[GGA-PBE] thortveitite-type Mn2V2O7, (100)-plane biaxial strain: +1%: atomic volume = 12.7 Å3/atom [experimental value: unstrained Mn2V2O7 (C2/m): volume 12.85 Å³/atom (diffraction)]
[PET-OMAD-S+D3(BJ) (machine-learned potential)] Mg2 O7 Zn5 [R3m, rhombohedral], 12 GPa: atomic volume = 10.8 Å3/atom
[GGA-PBEsol] As1 B3 O6 [C2, monoclinic]: atomic volume = 10.9 Å3/atom
[GGA-PBE] PtNiAs [P4/nmm]: atomic volume = 14.8 Å3/atom
[SevenNet-0 (machine-learned potential)] Bi2RuFeO6 [P4/mmm]: atomic volume = 12.5 Å3/atom
[DFT-LDA] Ga1 In2 O6 Sc1 [R3, rhombohedral], (0001)-plane biaxial strain: -2.4%: atomic volume = 11.2 Å3/atom
[PET-MAD-S 1.6 (machine-learned potential)] As1 P3 Sn2 Zn2 [C2, monoclinic], (010)-plane biaxial strain: -1%: atomic volume = 23.1 Å3/atom
[DFT-LDA] As1 In1 Ni2 [Pmn2_1, orthorhombic]: atomic volume = 14.2 Å3/atom
[PET-OMAD-S (machine-learned potential)] O8 Sn3 W1 [Pmmm, orthorhombic], (100)-plane biaxial strain: +0.5%: atomic volume = 12.2 Å3/atom
[vdW-DF] tetragonal SnO, (001)-plane biaxial strain: +1% (remark: doubtful: it relaxed to a cell whose proportions differ from the given one's by over 8%): atomic volume = 21.4 Å3/atom [experimental value: unstrained SnO (P4/nmm): volume 17.48 Å³/atom (diffraction)]
[r²SCAN] Si2 Sr1 [P-3m1, trigonal]: atomic volume = 23.5 Å3/atom [experimental value: Si2 Sr1 (P4332): volume 23.04 Å³/atom (diffraction)]
[GGA-PBEsol] Ni3Cu2Al5 [P4/mmm], -1.5% uniaxial strain along [110]: atomic volume = 12.2 Å3/atom
[PET-MAD-S 1.6 (machine-learned potential)] Cs1 O7 Pb2 Rb1 Sn2 [P3, trigonal], uniaxial [1-100] strain of +3%: atomic volume = 22.3 Å3/atom
[r²SCAN] Bi2 Th1 [P4/nmm, tetragonal]: atomic volume = 32.2 Å3/atom [experimental value: volume 31.27 Å³/atom (diffraction)]
[PET-OMat-S (machine-learned potential)] Ba2 Fe1 Nb1 O6 [P4/mmm, tetragonal], (110)-plane biaxial strain: -2% (remark: not the ground state): atomic volume = 13.6 Å3/atom
[GGA-PBEsol] Cr1 O2 Rb1 [R-3m, rhombohedral], 10 GPa: atomic volume = 13.2 Å3/atom
[PET-OMat-S (machine-learned potential)] Al3 La2 Sn1 [Pmm2, orthorhombic]: atomic volume = 26.1 Å3/atom
[GGA-PBE] La1 Pd2 [P6/mmm, hexagonal], (0001)-plane biaxial strain: -2%: atomic volume = 22.5 Å3/atom
[PBE+D3] Ag2 In1 Mg1 [Fm-3m, cubic]: atomic volume = 19.4 Å3/atom
[PET-OMat-S+D3(BJ) (machine-learned potential)] 4H-SnS2: atomic volume = 22.7 Å3/atom
[GGA-PBEsol] C2 N3 Ti5 [R-3m, rhombohedral]: atomic volume = 9.5 Å3/atom
[PET-MAD-S 1.6 (machine-learned potential)] zinc-blende ZnS [F-43m], -1% uniaxial strain along [111]: atomic volume = 19.5 Å3/atom [experimental value: unstrained ZnS (F-43m): volume 19.78 Å³/atom (diffraction)]
[GGA-PBEsol] C4 Mo1 Si3 [P3m1, trigonal]: atomic volume = 10.9 Å3/atom
[PET-OMAD-S (machine-learned potential)] hexagonal MoSi2, uniaxial [1-100] strain of +2.4%: atomic volume = 13.4 Å3/atom [experimental value: unstrained MoSi2 (I4/mmm): volume 13.42 Å³/atom (diffraction)]
[SevenNet-0 (machine-learned potential)] Bi1 Hf2 K1 O6 [Pmm2, orthorhombic], uniaxial [010] strain of -3%: atomic volume = 14.3 Å3/atom
[GGA-PBEsol] YbPd2Pb2 [I4/mmm]: atomic volume = 24.2 Å3/atom
[r²SCAN] Cd1 Mg1 O3 Zn1 [P3m1, trigonal], (11-20)-plane biaxial strain: -1%: atomic volume = 10.6 Å3/atom
[CHGNet 0.3.0 (machine-learned potential)] double perovskite Ba2MgWO6 [Fm-3m]: atomic volume = 13.9 Å3/atom [experimental value: volume 13.32 Å³/atom (diffraction)]
[RPBE] Cu4 In1 Y1 [F-43m, cubic]: atomic volume = 16.3 Å3/atom
[GGA-PBEsol] Cd1 F2 H2 Zn1 [Cmmm, orthorhombic], 5 GPa: atomic volume = 10.8 Å3/atom
[GGA-PBEsol] Ag1 O1 [R3m, rhombohedral]: atomic volume = 15.1 Å3/atom [experimental value: Ag1 O1 (C2/c): volume 13.33 Å³/atom (diffraction)]
[GGA-PBEsol] Al1 As4 Ga3 [R3m, rhombohedral]: atomic volume = 22.7 Å3/atom